Computed values

Na3La3S3Te2Se (Cm, #8) was studied in r²SCAN+SOC, where its computed smallest direct gap equals 2.425 eV.
Within HSE06, Ag2PbTiS2Se2 (C2, #5) (remark: doubtful: it relaxed to a cell whose proportions differ from the given one's by over 8%) is found to have a volume of 26.5 Å³/atom.
Within LDA, TiNiSi4 (P4/mmm, #123) (+1.6% biaxial strain in the (100) plane, other dimensions held) is found to have a density of states within about 0.2 eV of the Fermi level of 0.381 states/eV per atom.
Measurements on unstrained Ga2O3 (β, C2/m) find a smallest direct gap of 4.9 eV (ARPES). Within GW (G0W0@r²SCAN), Rh2O3(II)-type gallium oxide (-1% uniaxial strain along [001]) is found to have a computed smallest direct gap of 4.873 eV.
Within AM05, PtCuPS2 (Cmc21, #36) (remark: doubtful: it includes the strain energy of another functional's geometry) is found to have a formation energy of -0.46 eV/atom.
When Ga0.5In0.5P (alloy, F-43m) is measured, the electron mobility is 3000 cm²/(V s) (2e+15 carriers per cm³, 300 K, undoped, n-type) and the hole mobility is 40 cm²/(V s) (1e+18 carriers per cm³, 300 K, p-type, Zn-doped). CuPt-ordered InGaP2 (R3m, #160) was studied in PBEsol on HSE06 bands with spin–orbit coupling, where its electron mobility at 300 K (mean over directions) equals 2427 cm²/(V s), its electron mobility at 300 K (in the basal plane) equals 2642 cm²/(V s), its electron mobility at 300 K (along c) equals 1995 cm²/(V s), its hole mobility at 300 K (mean over directions) equals 215.7 cm²/(V s), its hole mobility at 300 K (in the basal plane) equals 277.7 cm²/(V s) and its hole mobility at 300 K (along c) equals 91.82 cm²/(V s).
PtAl4Si (P4/mmm, #123) was studied in PET-OMat-S (machine-learned potential), where its formation energy equals -0.48 eV/atom.
Fe2Co (P-3m1, #164) (+3% biaxial strain in the (0001) plane) was studied in r²SCAN+rVV10, where its density of states within about 0.2 eV of the Fermi level equals 0.384 states/eV per atom, its spin polarisation near the Fermi level equals -32.26 % and its largest spin moment on one atom equals 2.998 μB.
Within AM05, Ba2HfTiRh2Sb4 (C222, #21) is found to have a formation energy of -0.68 eV/atom.
Ta2Fe2MoNi (C2/m, #12) was studied in PBEsol, where its computed band gap equals 0.00 eV.
Within AM05, Au2ZnSnS3Se (P1, #1) is found to have a mean electron effective mass of 0.34 m_e.
Within PET-OMat-S (machine-learned potential), MgZr6Al (P4/mmm, #123) is found to have a lowest optical phonon at the zone centre (negative if imaginary) of 106.3 cm⁻¹.
manganese metastannate (MnSnO3) (R-3, #148) (on the lattice of MgSnO3) was studied in HSE06, where its mean distance to the nearest neighbour equals 2.016 Å and its mean distance from the Mn site to its 6 nearest neighbours equals 2.168 Å.
Al5P2As2Sb (R3m) (at 1.5 GPa) was studied in HSE06, where its computed band gap equals 0.86 eV.
tellurium disulfide (TeS2) (C2, #5) (+3.6% biaxial strain in the (100) plane) was studied in evGW0@PBEsol, where its computed band gap equals 1.45 eV.
Within PBEsol, PtAg2 (I4/mmm, #139) is found to have a density of states within about 0.2 eV of the Fermi level of 0.406 states/eV per atom, a mean Fermi velocity of 8.304 10⁵ m/s, a Drude plasma energy (mean over directions) of 7.275 eV, a Drude plasma energy (in the basal plane) of 7.759 eV, a Drude plasma energy (along c) of 6.194 eV and a resistivity times mean free path, ρλ (mean over directions) of 8.784 10⁻¹⁶ Ω m².
Within EAM (force field), L12 TaCo3 (Pm-3m, #221) is found to have a highest zone-centre vibration of the computed cell of 285.2 cm⁻¹.
Within rev-vdW-DF2, Hf2Se3Te (Cm, #8) (at 8 GPa) is found to have a volume of 22.8 Å³/atom.
Within r2SCAN, MgLa2VO6 (R-3) is found to have a net magnetic moment of 0.10 μB/atom.
As measured, FeAl (Pm-3m) has an ordered moment of 0 μB (for Fe). Within OFR2, FeAl (Pm-3m) is found to have a density of states within about 0.4 eV of the Fermi level of 1.105 states/eV per atom, a spin polarisation near the Fermi level of -68.44 % and a largest spin moment on one atom of 0.728 μB.
Within PBEsol, In2AlGaSe6 (P1) (at 6 GPa) is found to have a volume of 23.1 Å³/atom.
In the lab, unstrained Al2Se3 (α, monoclinic, Cc) shows a band gap of 3.1 eV. Within HISS, aluminum selenide (Al2Se3) (Cc, #9) (+2% biaxial strain in the (001) plane) is found to have a computed smallest direct gap of 3.441 eV, an energy relative to the unstrained cell of 3.595 meV/atom and a mean in-plane stress, positive in tension of 1.082 GPa.
SrRh2B2N (I4/mmm) (at 5 GPa) was studied in HSE06, where its volume equals 12.1 Å³/atom.
Ag2Ni2AsP (P4mm, #99) was studied in PET-OMat-S (machine-learned potential), where its elastic constant C44 equals 3.36 GPa and its Poisson's ratio (Hill average) equals 0.452.